Task: estimate the r2SCAN result for monoclinic silver carbonate in #11 (uniaxial strain ∥ [010]: -0.8%).
Answer: a-axis lattice constant 3.175 Å, cell parameter along the b axis 9.581 Å, length of lattice vector c 4.934 Å, mass density 6.113 g/cc, mean nearest-neighbour (NN) spacing 1.598 Å and minimum first-shell distance around O 1.287 Å
In the lab, Ag2CO3 (P21/m) shows a = 4.852, b = 9.549, c = 3.254 Å (295 K, synchrotron X-ray powder diffraction, on the paper's own axes). In the lab, unstrained Ag2CO3 (P21/m) shows a density of 6.077 g/cm³ (given as specific gravity).

Task: estimate the rev-vdW-DF2 result for GaVGe2 in R3m.
Answer: a-axis lattice constant 2.834 Å, length of lattice vector c 29.16 Å, mass density 6.532 g/cc and mean nearest-neighbour (NN) spacing 2.715 Å

Task: estimate the PBE result for γ-silicon nitride (pressurized to 8 GPa).
Answer: a-axis lattice constant 7.743 Å, mass density 4.014 g/cc, mean nearest-neighbour (NN) spacing 1.805 Å, minimum first-shell distance around N 1.775 Å, longest N bond length in the first coordination shell 1.881 Å and volume change -2.548 %
When Si3N4 (spinel-type high-pressure modification, Fd-3m) is measured, a = 7.738 Å. When Si3N4 (γ, Fd-3m) at ambient pressure is measured, the density is 3.93 g/cm³ (structural data).

Task: estimate the PBEsol result for tetragonal TiVCN in #123 (uniaxial strain ∥ [001]: +3%).
Answer: a-axis lattice constant 2.953 Å, length of lattice vector c 4.259 Å, mass density 5.580 g/cc, mean nearest-neighbour (NN) spacing 2.088 Å, minimum first-shell distance around N 2.088 Å and longest N bond length in the first coordination shell 2.130 Å

Q: What does PBE give for rhombohedral Ti2VTa2C5 in #166 (-1.5% (0001) biaxial strain)?
A: The a-axis lattice constant is 3.045 Å, the length of lattice vector c is 38.02 Å, the mass density is 9.278 g/cc, the mean nearest-neighbour (NN) spacing is 2.159 Å, the minimum first-shell distance around C is 2.114 Å and the longest C bond length in the first coordination shell is 2.202 Å.

Task: estimate the LDA result for monoclinic Fe3CoNi8 in #10 (-1.5% (010) biaxial strain).
Answer: a-axis lattice constant 4.807 Å, cell parameter along the b axis 3.493 Å, length of lattice vector c 7.577 Å, mass density 9.547 g/cc, mean nearest-neighbour (NN) spacing 2.398 Å and minimum first-shell distance around Ni 2.391 Å

Task: estimate the PBEsol result for trigonal ordered Sn0.5Si0.5C in #156 (-2.25% (0001) biaxial strain).
Answer: a-axis lattice constant 3.240 Å, length of lattice vector c 5.522 Å, mass density 5.650 g/cc, mean nearest-neighbour (NN) spacing 1.935 Å, minimum first-shell distance around Sn 2.074 Å and longest Sn bond length in the first coordination shell 2.189 Å

Task: estimate the PBE result for hexagonal Zr2NCl in #187.
Answer: a-axis lattice constant 3.150 Å, length of lattice vector c 7.083 Å, mass density 6.328 g/cc, mean nearest-neighbour (NN) spacing 2.441 Å, minimum first-shell distance around Zr 2.335 Å and longest Zr bond length in the first coordination shell 2.335 Å

Task: estimate the r2SCAN result for tetragonal zirconium oxysulfide in #129 (-2.4% (110) biaxial strain).
Answer: a-axis lattice constant 3.591 Å, length of lattice vector c 6.223 Å, mass density 5.768 g/cc, mean nearest-neighbour (NN) spacing 2.343 Å, minimum first-shell distance around S 2.678 Å and longest S bond length in the first coordination shell 3.042 Å
Experiment gives unstrained ZrOS (cubic, P213) a density of 4.87 g/cm³.

Q: What does PBE give for ZrTa2W3C6 in Cm (-0.8% uniaxial strain along [010])?
A: The a-axis lattice constant is 16.44 Å, the cell parameter along the b axis is 3.121 Å, the length of lattice vector c is 5.489 Å, the mass density is 13.43 g/cc, the mean nearest-neighbour (NN) spacing is 2.169 Å and the minimum first-shell distance around C is 2.097 Å.

Task: estimate the LDA result for tetragonal NdAlGe in #109.
Answer: a-axis lattice constant 4.164 Å, length of lattice vector c 14.62 Å, mass density 6.392 g/cc, mean nearest-neighbour (NN) spacing 2.671 Å, minimum first-shell distance around Nd 3.180 Å and longest Nd bond length in the first coordination shell 3.218 Å
Measurements on NdAlGe (I41md) find a = 4.224, c = 14.624 Å (tetragonal LaPtSi type, 4.8 K, single crystal neutron diffraction).

Q: What does PBEsol give for orthorhombic KFeCl3 in #62?
A: The a-axis lattice constant is 8.587 Å, the cell parameter along the b axis is 3.660 Å, the length of lattice vector c is 14.19 Å, the mass density is 2.999 g/cc, the mean nearest-neighbour (NN) spacing is 2.549 Å and the minimum first-shell distance around K is 3.118 Å.
When it is measured, a = 8.715, b = 3.845, c = 14.15 Å (diffraction, on the paper's own axes).

Q: What does PBEsol give for weberite-type Y3TaO7 in #20 (-3% (001) biaxial strain)?
A: The a-axis lattice constant is 7.242 Å, the cell parameter along the b axis is 10.12 Å, the length of lattice vector c is 7.568 Å, the mass density is 6.699 g/cc, the mean nearest-neighbour (NN) spacing is 2.069 Å and the minimum first-shell distance around Ta is 1.957 Å.
In the lab, Y3TaO7 (C2221) shows a = 7.424, b = 10.476, c = 7.452 Å (diffraction, on the paper's own axes).

Task: estimate the PBEsol result for orthorhombic chromium vanadate in #65.
Answer: a-axis lattice constant 6.292 Å, cell parameter along the b axis 6.354 Å, length of lattice vector c 2.847 Å, mass density 4.871 g/cc and mean nearest-neighbour (NN) spacing 1.896 Å

Task: estimate the PBE+U result for monoclinic Li2Hf2MnF14 in #12.
Answer: a-axis lattice constant 8.742 Å, cell parameter along the b axis 6.783 Å, length of lattice vector c 8.703 Å and ∠(a, c) of the conventional cell 91.10 deg

Q: What does PBE give for tetragonal ordered InP0.5As0.5 in #115?
A: The a-axis lattice constant is 4.293 Å, the length of lattice vector c is 6.075 Å, the mass density is 4.976 g/cc and the mean nearest-neighbour (NN) spacing is 2.615 Å.

Q: What does PBE give for hexagonal Be2YN2Cl in #187?
A: The a-axis lattice constant is 3.124 Å, the length of lattice vector c is 8.430 Å, the mass density is 3.971 g/cc and the mean nearest-neighbour (NN) spacing is 2.012 Å.

Q: What does r2SCAN give for an isolated sheet of In4TeSeS2?
A: The a-axis lattice constant is 4.040 Å, the cell parameter along the b axis is 6.952 Å, the mean nearest-neighbour (NN) spacing is 2.589 Å, the height difference Δz between the highest and lowest atoms is 5.601 Å, the minimum first-shell distance around Te is 2.810 Å and the longest Te bond length in the first coordination shell is 2.821 Å.

Task: estimate the PBEsol result for orthorhombic RbAuSe in #63 (+0.8% (100) biaxial strain).
Answer: a-axis lattice constant 6.758 Å, cell parameter along the b axis 8.425 Å, length of lattice vector c 6.846 Å, mass density 6.158 g/cc, mean nearest-neighbour (NN) spacing 2.758 Å and minimum first-shell distance around Se 2.424 Å
Measurements on RbAuSe (Cmcm) find a = 6.782, b = 8.332, c = 6.744 Å (diffraction, on the paper's own axes).

Q: What does PBEsol give for tetragonal CsRbSnI6 in #119?
A: The a-axis lattice constant is 8.163 Å, the length of lattice vector c is 11.43 Å, the mass density is 4.791 g/cc and the mean nearest-neighbour (NN) spacing is 3.135 Å.

Q: What does r2SCAN give for rhombohedral Y2CdP2Br2 in #160 (+1.5% (0001) biaxial strain)?
A: The a-axis lattice constant is 8.370 Å, the length of lattice vector c is 20.73 Å, the mass density is 4.056 g/cc, the mean nearest-neighbour (NN) spacing is 2.690 Å, the minimum first-shell distance around P is 2.408 Å and the longest P bond length in the first coordination shell is 2.717 Å.

Q: What does PBE give for InGaZnO4 in R3m (-1.5% biaxial strain in the (0001) plane)?
A: The a-axis lattice constant is 3.306 Å, the length of lattice vector c is 26.48 Å, the mass density is 6.242 g/cc, the mean nearest-neighbour (NN) spacing is 2.001 Å, the minimum first-shell distance around O is 1.909 Å and the longest O bond length in the first coordination shell is 2.205 Å.
Experiment gives InGaZnO4 (amorphous) a density of 5.9 g/cm³ (film, X-ray reflectivity).

Q: What does PBEsol give for monoclinic SiWO5 in #6 (+1% (001) biaxial strain)?
A: The a-axis lattice constant is 5.054 Å, the cell parameter along the b axis is 3.291 Å, the length of lattice vector c is 6.256 Å, the mass density is 5.034 g/cc, the mean nearest-neighbour (NN) spacing is 1.742 Å and the minimum first-shell distance around O is 1.663 Å.

Q: What does PBEsol give for orthorhombic Pb2TiSnO6 in #25 (+1.5% (001) biaxial strain)?
A: The a-axis lattice constant is 4.058 Å, the cell parameter along the b axis is 8.054 Å, the length of lattice vector c is 4.079 Å, the mass density is 8.432 g/cc, the mean nearest-neighbour (NN) spacing is 2.055 Å and the minimum first-shell distance around Ti is 1.775 Å.

Task: estimate the PBE result for geikielite (MgTiO3) in R-3 (-1% biaxial strain in the (0001) plane).
Answer: a-axis lattice constant 5.045 Å, length of lattice vector c 14.11 Å, mass density 3.849 g/cc, mean nearest-neighbour (NN) spacing 1.904 Å, minimum first-shell distance around Ti 1.868 Å and longest Ti bond length in the first coordination shell 1.868 Å
Measurements on unstrained MgTiO3 (R-3) find a density of 3.91 g/cm³ (single crystal, synthetic crystals, specific gravity). Measurements on unstrained MgTiO3 (geikielite, ilmenite type, R-3) find a = 5.054, c = 13.898 Å (299 K, X-ray diffraction).

Task: estimate the r2SCAN result for orthorhombic MoTaSi2 in #25 (pressurized to 2.5 GPa).
Answer: a-axis lattice constant 4.536 Å, cell parameter along the b axis 7.578 Å, length of lattice vector c 6.834 Å, mass density 9.417 g/cc, mean nearest-neighbour (NN) spacing 2.522 Å and mean first-shell distance at the Mo site 2.710 Å

Q: What does PBEsol give for NdAuSn in P63mc?
A: The a-axis lattice constant is 4.702 Å, the length of lattice vector c is 7.572 Å, the mass density is 10.53 g/cc and the mean nearest-neighbour (NN) spacing is 2.888 Å.

Q: What does PBEsol give for an isolated sheet of Sb4S3SeTe2 (uniaxially strained by +4% along a shortest lattice vector)?
A: The a-axis lattice constant is 4.176 Å, the cell parameter along the b axis is 6.864 Å, the mean nearest-neighbour (NN) spacing is 2.764 Å, the height difference Δz between the highest and lowest atoms is 6.848 Å, the minimum first-shell distance around Se is 2.756 Å and the longest Se bond length in the first coordination shell is 2.831 Å.

Task: estimate the PBEsol result for Sn2Ge5Si in Pm.
Answer: a-axis lattice constant 7.178 Å, cell parameter along the b axis 4.136 Å, length of lattice vector c 13.58 Å, mass density 5.180 g/cc, mean nearest-neighbour (NN) spacing 2.492 Å and ∠(a, c) of the conventional cell 90.07 deg

Q: What does PBE give for rhombohedral VNbCSi in #160?
A: The a-axis lattice constant is 3.042 Å, the length of lattice vector c is 19.46 Å, the mass density is 5.878 g/cc, the mean nearest-neighbour (NN) spacing is 2.227 Å, the minimum first-shell distance around Si is 2.670 Å and the longest Si bond length in the first coordination shell is 3.042 Å.

Q: What does PBE give for trigonal CoNiTe2 in #164 (pressurized to 10 GPa)?
A: The a-axis lattice constant is 3.876 Å, the length of lattice vector c is 5.142 Å, the mass density is 9.255 g/cc, the mean nearest-neighbour (NN) spacing is 2.560 Å, the minimum first-shell distance around Ni is 2.571 Å and the longest Ni bond length in the first coordination shell is 2.606 Å.

Q: What does PBE give for trigonal ScIn3O6 in #164 (uniaxial strain ∥ [11-20]: +1.6%)?
A: The a-axis lattice constant is 3.532 Å, the length of lattice vector c is 12.52 Å, the mass density is 5.886 g/cc, the mean nearest-neighbour (NN) spacing is 2.140 Å, the minimum first-shell distance around O is 2.053 Å and the longest O bond length in the first coordination shell is 2.295 Å.